Computed values

- pyrite-type GeN2 (Pa-3): r2SCAN volume 8.5 Å3/atom
- cubic Li2PdIn (F-43m): PBEsol volume 15.7 Å3/atom
- monoclinic ZrTe2S6 (C2/m), -3% isotropic strain within the (001) plane: r2SCAN+D3(BJ) volume 23.2 Å3/atom
- orthorhombic Nb3B4 (Immm), -0.8% isotropic strain within the (100) plane: r2SCAN volume 10.3 Å3/atom [experiment: unstrained Nb3B4 (Immm): volume = 10.97 Å³/atom (diffraction)]
- BaRuRhP2 (I-4m2): HSE03 volume 19.7 Å3/atom
- monoclinic Au3Cu2 (C2/m): r2SCAN volume 15.2 Å3/atom
- orthorhombic PbLaAgSeTe2 (Cmcm): r2SCAN+SOC volume 30.4 Å3/atom
- tetragonal ordered SrSe0.5Te0.5 (P4/mmm): PBEsol volume 33.0 Å3/atom